| Crystal | Symmetry | Case | Method | Remark | Result | experiment |
|---|---|---|---|---|---|---|
| WTe2 | Pmn21 | free-standing 2D crystal, 2-layer stack | PBE | - | density of states within about 0.2 eV of the Fermi energy 0.193 states/eV per atom | - |
| PdTiMoS6 | Cm | Sb substituting for S (site 1 of 6), 1 in 30 | optB88-vdW | - | density of states within about 0.4 eV of the Fermi energy 0.300 states/eV per atom | - |
| (11-20) InGaAsSb surface | P3m1 | film 4.3 angstroms in thickness | PBEsol | - | VBM depth below vacuum 5.2 eV | - |
| gamma-CuTi-type ZrAg | - | - | PBEsol | - | volume 19 Å^3/atom | volume = 19.85 Å³/atom (diffraction) |
| Cs2AgGaCl6 | P-3m1 | (11-20) surface, 14.8 Å film | PBE+D3(BJ) | - | electron affinity (EA) 3.3 eV | - |
| α-AgAlO2 | - | neutral Ag-site vacancy (V_Ag), supercell size: 28 atoms, reference: pure elements | PBEsol | doubtful: it includes the strain energy of another functional's geometry | formation enthalpy 1.5 eV | - |
| Cd3HgZnTe5 | R3m | - | PBE | - | theoretical energy gap 0.2 eV | - |
| CsKGe2I6 | R3m | - | PBEsol | - | formation energy from the elements -1.0 eV per atom | - |
| half-Heusler TiNiSi | - | - | PBE | - | birefringence Δn (n_e − n_o) 0.000 | - |
| (110) Heusler LuAu2In surface | - | film 4.9 angstroms in thickness | PBE | - | vacuum work function 4.1 eV | - |
| Bi2SbAsSeTe5 | Pm | free-standing 2D crystal, number of layers: 1 | LDA | - | VBM depth below vacuum 5.3 eV | - |
| Zn8SeS3Te4 | I-4m2 | - | PBEsol | - | theoretical energy gap 0.9 eV | - |